Simulation summary

Zr3Sn (space group #63), in the unit cell of Ti3Sn by PET-OMat-S (machine-learned potential) (remark: without LO-TO splitting) => maximum zone-center phonon frequency (no LO-TO splitting) 278 cm^-1
4H-stannic sulfide by rVV10 (remark: without LO-TO splitting) => maximum zone-center phonon frequency (no LO-TO splitting) 330 cm^-1; vs expt.: SnS2 (P-3m1): highest zone-centre phonon = 339 cm⁻¹ (single crystal, room-temperature far-infrared reflectivity)
PbVO2H (space group #123) by DFT-HSE06 (remark: not the ground state; without LO-TO splitting) => maximum zone-center phonon frequency (no LO-TO splitting) 1282 cm^-1
Ge5SSeTe3 (space group #8) by DFT-r2SCAN (remark: without LO-TO splitting) => maximum zone-center phonon frequency (no LO-TO splitting) 254 cm^-1
MgAu5As (space group #123), in the unit cell of MgPt5As by MACE-MPA-0 (machine-learned potential) (remark: without LO-TO splitting) => maximum zone-center phonon frequency (no LO-TO splitting) 299 cm^-1
SrCd2PtPb (space group I4mm) by DFT-r2SCAN (remark: without LO-TO splitting) => maximum zone-center phonon frequency (no LO-TO splitting) 136 cm^-1
ordered NbGa0.5Al1.5 (space group #166) by DFT-PBEsol (remark: without LO-TO splitting) => maximum zone-center phonon frequency (no LO-TO splitting) 541 cm^-1
MgHfN2 (space group #141) by WC (remark: without LO-TO splitting) => maximum zone-center phonon frequency (no LO-TO splitting) 570 cm^-1
Ag2VPO6 (space group #12), at 8 GPa by DFT-PBEsol (remark: without LO-TO splitting) => maximum zone-center phonon frequency (no LO-TO splitting) 1072 cm^-1
CH4 (space group C2/c), at 6 GPa by HSE06+D3 (remark: without LO-TO splitting) => maximum zone-center phonon frequency (no LO-TO splitting) 3249 cm^-1
Sc2AlO (space group #194) by DFT-HSE06 (remark: without LO-TO splitting) => maximum zone-center phonon frequency (no LO-TO splitting) 433 cm^-1
InAl3SbAs3 (space group #6) by DFT-PBEsol (remark: without LO-TO splitting) => maximum zone-center phonon frequency (no LO-TO splitting) 349 cm^-1